DFT results

CaY2Cu6 [P6/mmm], (10-10) surface, 18.8 Å film by PBEsol -> theoretical bandgap energy 0.00 eV
MgPb4S4Se(110) slab [C2/m], slab thickness = 11.6 Å by PBEsol -> theoretical bandgap energy 1.19 eV
RhAu4(101) slab [I4/m], slab thickness = 10.2 Å by optPBE-vdW -> theoretical bandgap energy 0.00 eV
CaYCu2Ge2(11-20) slab [P-3m1], slab thickness = 4.2 Å by HSE06 -> theoretical bandgap energy 0.00 eV
lanthanum vanadate(001) slab [I41/a], slab thickness = 11.9 Å by mTASK -> theoretical bandgap energy 4.05 eV [lab value: LaVO4 (P21/c): optical gap 3.4 eV (roughly, from a Tauc plot that assumes an indirect gap, at room temperature, by diffuse reflectance, on a polycrystal)]
TiRu6Al5(010) slab [Cmmm], slab thickness = 12.7 Å by optPBE-vdW -> theoretical bandgap energy 0.00 eV
HfV [Pm-3m] by WC -> theoretical bandgap energy 0.00 eV
Sc2CrC2(001) slab [C2/m], slab thickness = 16.5 Å by HSE03 -> theoretical bandgap energy 0.00 eV
CaScHf2N4(110) slab [Imma], slab thickness = 11.4 Å by HSE06 -> theoretical bandgap energy 0.00 eV
RbTl2NbSe4 [I-42m] by PBEsol -> theoretical bandgap energy 1.77 eV
BaMg2AuSi(100) slab [I4mm], slab thickness = 6.8 Å by HSEsol -> theoretical bandgap energy 0.00 eV
TaCoNi2, (100)-oriented film, thickness ≈ 7 Å by HSE06 -> theoretical bandgap energy 0.00 eV
SnGeTe3 [Ima2] by HSE06 -> theoretical bandgap energy 0.00 eV
Nb4V2Mo3(11-20) slab [P-3m1], slab thickness = 6.7 Å by r2SCAN -> theoretical bandgap energy 0.00 eV
CsKSe [P4/nmm] by SCAN -> theoretical bandgap energy 2.51 eV
TiRh6Al5 [Cmmm] by HSE06 -> theoretical bandgap energy 0.00 eV